First-principles data

According to SevenNet-0 (machine-learned potential), Cu3AuSn4Sb4 (space group P-43m) has a formation energy of 0.03 eV per atom.

According to r2SCAN+D3(BJ), TaPO5 (space group P4/nmm) (remark: doubtful: it includes the strain energy of another functional's geometry) has a formation energy of -2.81 eV per atom.

At the GGA-PBEsol level, K₂Cd₂F₄BrCl (space group I4mm, #107) shows a formation energy of -2.08 eV per atom.

In experiments on SnSb4Te7 (P-3m1), the formation enthalpy is -202.4 kJ/mol, or -0.1748 eV/atom (powder, 298 K, EMF of concentration cells). According to r²SCAN, SnSb₄Te₇ (space group P-3m1, #164) (remark: doubtful: it includes the strain energy of another functional's geometry) has a formation energy of -0.15 eV per atom.

According to HSE, NbMo₂Ir (space group Ama2, #40) has a formation energy of -0.24 eV per atom.

At the r²SCAN level, RbGaAsH (space group P3m1, #156) shows a formation energy of -0.49 eV per atom.

At the GGA-PBEsol level, AgTaO3 (space group R-3) shows a formation energy of -2.00 eV per atom.

According to HSE, V4Rh (space group C2/m) has a formation energy of -0.32 eV per atom.

According to WC, ZrTiN₂ (space group Pmma, #51) (remark: doubtful: it includes the strain energy of another functional's geometry) has a formation energy of -1.77 eV per atom.

At the GGA-PBEsol level, LiSrP (space group P-6m2, #187) shows a formation energy of -0.93 eV per atom.

At the HSE level, CuAg₂SbTe₄ (space group Cmmm, #65) shows a formation energy of -0.04 eV per atom.

According to MACE-MPA-0 (machine-learned potential), Sr₂NiZnN (space group P4/mmm, #123) has a formation energy of -0.38 eV per atom.

As measured, CuInTe2 (I-42d) has a formation enthalpy of -107.1 kJ/mol. According to LDA, chalcopyrite CuInTe₂ (remark: doubtful: it includes the strain energy of another functional's geometry) has a formation energy of -0.21 eV per atom.

According to r2SCAN+rVV10, ZrWS₄ (space group P-6m2, #187) (remark: doubtful: it includes the strain energy of another functional's geometry) has a formation energy of -1.21 eV per atom.

According to LAK, GaAlB₂N₄ (space group Cm, #8) (remark: doubtful: it includes the strain energy of another functional's geometry) has a formation energy of -0.83 eV per atom.

According to WC, HfV₂Al₄ (space group I4/mmm, #139) (remark: doubtful: it includes the strain energy of another functional's geometry) has a formation energy of -0.34 eV per atom.

At the optB88-vdW level, BaRaPb2F8 (space group P4/mmm) (remark: doubtful: it includes the strain energy of another functional's geometry) shows a formation energy of -3.33 eV per atom.

According to WC, Cd₃SnSe₄ (space group I-42m, #121) has a formation energy of -0.43 eV per atom.

According to rev-vdW-DF2, Y₃Pt₂NiGa₃ (space group P-62m, #189) (remark: doubtful: it includes the strain energy of another functional's geometry) has a formation energy of -0.97 eV per atom.

According to r²SCAN, Sc₃RhAl₃Si₂ (space group P-62m, #189) has a formation energy of -0.91 eV per atom.

According to SevenNet-0 (machine-learned potential), Mg₂ScNbO₆ (space group R3, #146) has a formation energy of -2.92 eV per atom.

According to vdW-DF-cx, MoTe3S8 (space group R-3m) (remark: doubtful: it includes the strain energy of another functional's geometry) has a formation energy of -0.23 eV per atom.

At the r2SCAN+D3(BJ) level, Li₂Ba₂ZrS₅ (space group C2/m, #12) shows a formation energy of -2.11 eV per atom.

At the GGA-PBEsol level, MgZn2SSe2 (space group I-4m2) shows a formation energy of -0.87 eV per atom.